First-principles data

Compound & Space group & System & observed & Method & Result \\
\hline
rutile SnO$_2$ & P4$_2$/mnm & (001) face, film thickness 4.8 Å & SnO2 (P42/mnm): electron affinity 4.8 eV & DFT-r2SCAN & electron affinity 5.55 eV \\
chalcopyrite ZnSiP2 & I-42d & (110) surface, 5.7 Å film & - & DFT-PBE & surface energy 0.84 J/m² \\
zinc-blende ZnS & F$\bar{4}$3m & (110) face, film thickness 7.6 Å & ionisation energy 7.5 eV ((110) face, photoemission) & rev-vdW-DF2 & ionization energy 6.21 eV \\
RuTiO$_4$ & Cmmm & - & - & DFT-PBE & volume 10.8 Å³ per atom \\
Si$_2$GeN$_4$ & P2$_1$/m & (010) face, film thickness 4.4 Å & - & PET-OMAD-S (machine-learned potential) & surface energy 2.66 J/m² \\
Pt$_3$PdSi$_2$ & Amm2 & neutral vacant Pd site (site 1 of 2), 36 atoms per supercell & - & DFT-PBEsol & mean outward shift of the defect site's first shell of neighbours -0.013 Å; largest shift of a host atom 0.099 Å \\
CdSnSi2O6 & C2/c & - & - & DFT-r2SCAN & lattice constant a 10.66 Å; lattice constant b 9.177 Å; lattice constant c 5.441 Å \\
CrMo$_2$B$_{12}$ & Immm & - & - & SevenNet-0 (machine-learned potential) & shear modulus (Hill average) 111.2 GPa; Young's modulus (Hill average) 290.2 GPa; highest zone-centre vibration of the computed cell 819.9 cm⁻¹; energy of mixing from CrB4 and MoB4 in the Immm structure 42.24 meV/atom \\